| compound | symmetry | case | functional | remark | result | experiment |
|---|---|---|---|---|---|---|
| Cu2MgMn3O8 | P4332 | - | r2SCAN+rVV10 | - | V/N 9.9 A^3/atom | - |
| hexagonal GeO2 | - | - | r2SCAN+U | - | density ρ 4.26 g/cm³ | density = 4.228 g/cm³ (hexagonal, α-quartz type) |
| Nb2TiO5 | P-1 | - | r2SCAN+U | - | calculated smallest direct band-gap energy E_g,dir 0.42 eV | - |
| CaCoH3 | Pm-3m | (211) surface | r2SCAN | - | VBM depth below vacuum 3.70 eV | - |
| IrYLaO5 | P4/m | - | PET-OMat, harmonic, on a structure that the potential relaxed and DFT didn't | - | MLIP-predicted lowest ω_opt(Γ) (< 0 if imaginary) 72 cm-1; ML-potential frequency of the top Gamma-point phonon excluding the LO shift 689 cm-1; MLIP-predicted frequency of the softest cell-doubling mode (negative for an unstable mode) 47 cm-1; MLIP minimum phonon frequency ω_min (negative if imaginary, otherwise 0) 0 cm-1; maximum phonon frequency (machine-learning potential) 690 cm-1; average vibrational frequency calculated with a machine-learned force field 297 cm-1 | - |
| BeWB | Cmcm | - | r2SCAN | - | E_form -0.01 eV/atom | - |
| InWCa3As5 | Pm | - | r2SCAN | - | magnetization M 0.00 Bohr magnetons per atom | - |
| Nb2YRb3O8 | P-3m1 | - | HSE06 | - | calculated energy band gap 5.93 eV | - |
| MnVC | Pmn21 | - | r2SCAN | - | V/N 10.3 A^3/atom | - |
| Ge2S3F2 | C2221 | - | r2SCAN+rVV10 | - | V/N 20.2 A^3/atom | - |
| VNbSrNaO6 | I4122 | - | r2SCAN | the magnetic order is undecided | energy gain of the FM state over the most stable alternative spin configuration 3 meV per magnetic atom | - |
| B-Ta2O5 | - | spin-unpolarized | r2SCAN+rVV10 | - | V/N 11.8 A^3/atom | Ta2O5 (Pmmm): volume = 12.73 Å³/atom (diffraction) |
| TcSn2O6 | Pbcn | - | r2SCAN | - | bulk modulus B_0 211 GPa | - |
| Fe7Nb3Zr2 | P-3m1 | (10-10) face | PBEsol | - | WF 3.97 eV | - |
| V2ScGe | Cmcm | - | r2SCAN | - | maximum local magnetic moment 1.56 μ_B; magnetic polarization J 0.00 T; absolute DOS spin polarization at E_F 0.00 % | - |
| FeAl3N4 | P3m1 | - | r2SCAN, by a search for non-collinear orders | - | total magnetization from a noncollinear calculation 0.00 μB per formula unit | - |
| KCo(HCO2)3 | C2/c | - | r2SCAN+U | - | V/N 11.7 A^3/atom | volume = 11.83 Å³/atom (293 K, diffraction) |
| Ir2Sc6B | P4/mmm | - | r2SCAN | - | calculated energy band gap 0.00 eV | - |
| MoNi2S5 | C2/m | - | r2SCAN+rVV10 | - | density ρ 4.78 g/cm³; E_hull (compound itself excluded from the hull) 152 meV/atom; E_coh per atom 4.43 eV/atom; density of states at the Fermi level 0.35 per eV per atom | - |
| Fe2Mn2O5 | P3m1 | - | r2SCAN+U+rVV10 | - | calculated energy band gap 0.65 eV | - |
| CoLa3C3 | P4/mmm | double counting: fixed, bands: r2scan, kelvin: 600 | r2SCAN+DMFT at 600 K with a fixed double counting | - | smaller of the magnetic-ion shares of the valence and conduction band edge states in DMFT, taken as 0 when no gap exists or a wide band sets it 0.00 % | - |
| VCr3MnSn | P3m1 | - | r2SCAN | - | magnetization M 0.34 Bohr magnetons per atom | - |
| MoSr2O5 | Pna21 | - | r2SCAN | - | calculated smallest direct band-gap energy E_g,dir 3.25 eV | - |
| Co13O16 | R-3m | - | r2SCAN+U | - | maximum local magnetic moment 2.59 μ_B; magnetic polarization J 0.38 T; energy gain of the FM state over the most stable alternative spin configuration -12 meV per magnetic atom | - |
| FeB2 | P21/m | - | r2SCAN | - | density ρ 5.70 g/cm³; E_hull (compound itself excluded from the hull) 85 meV/atom; E_coh per atom 5.77 eV/atom; density of states at the Fermi level 0.29 per eV per atom | - |
| VCu3O6 | P-1 | - | HSE06 | the magnetic order is undecided | maximum local magnetic moment 0.73 μ_B; magnetic polarization J 0.00 T | - |
| AlRu3Cr2 | P-3m1 | - | r2SCAN | - | calculated energy band gap 0.00 eV | - |
| ZrKRb2SeClF4 | Imm2 | - | diffusion Monte Carlo on cohesion (with LDA's fixed nodes, against r2SCAN) | - | diffusion Monte Carlo correction to the cohesive energy 0.05 eV/atom | - |
| CrB | Cmcm | - | r2SCAN | - | calculated energy band gap 0.00 eV | band gap = 0 eV (orthorhombic, Bf type, metallic, no gap) |
| Fe12LaCsO20 | F23 | - | r2SCAN+U | - | bulk modulus B_0 80 GPa | - |
| AuRbBr3 | C2/m | - | r2SCAN+rVV10 | - | V/N 32.4 A^3/atom | volume = 33.93 Å³/atom (diffraction) |
| Al2O3 | P4/m | - | r2SCAN | - | bulk modulus B_0 138 GPa | Al2O3 (R-3c): bulk modulus = 252 GPa (300 K, isothermal, isotropic average from single-crystal moduli) |